DFT results

DFT-PBEsol gives ordered AlAs₀.₅Sb₀.₅ (P3m1) a bulk modulus B of 61 GPa.

PET-OMat-S+D3(BJ) (machine-learned potential) predicts that Al₅YN₆ (P3m1) has a V/N of 11.5 A^3/atom.

SevenNet-0 (machine-learned potential) predicts that MoNbTiN₃ (P3m1) has a bulk modulus B of 214 GPa.

DFT-PBE predicts that NbYBa₂O₆ (P4/mmm) has a ΔE_f of -2.98 eV per atom.

Experimentally, unstrained RhFe3N (Pm-3m) has a saturation moment per atom of 1.66 μB (powder, saturation magnetisation). LDA (VWN) predicts that antiperovskite RhFe₃N (Pm3̄m) (biaxially strained by +1% in the (001) plane, cell otherwise fixed) has a net magnetization of 1.67 μB per atom.

DFT (LDA) predicts that SnAu₃ (P6̄m2) (remark: without LO-TO splitting) has a highest phonon wavenumber at q = 0 (without LO–TO splitting) of 142 cm⁻¹.

rev-vdW-DF2 predicts that VPtSe4 (P-3m1) has a V/N of 20.8 A^3/atom.

DFT-r2SCAN predicts that SnGe2Si3N8 (Pm) (at 15 GPa) (remark: doubtful) has a harmonic average of the effective mass of holes over crystal directions of 1.696 m_e.

DFT-PBEsol gives Mn₂SmSi₂ (I4/mmm) a ΔE_f of -0.53 eV per atom.

MACE-MPA-0 (machine-learned potential) gives SnSi₂CGe₂ (Imm2) (biaxially strained by -1% in the (001) plane) (remark: doubtful: it relaxed to a cell whose proportions differ from the given one's by over 8%) a V/N of 19.3 A^3/atom.

DFT-PBEsol predicts that a two-dimensional (2D) nanosheet of ordered Ta₀.₅Nb₀.₅O₂ has a nearest-neighbor distance averaged over all atoms of 2.017 Å, a vertical distance between the top and bottom atoms of 2.351 Å, a length of lattice vector a of 2.920 Å, a length of lattice vector b of 5.147 Å and a mean distance between the oxygen site and the 3 closest atoms of 2.068 Å.

EAM (force field) gives PdFe (P-6m2) a V/N of 13.3 A^3/atom.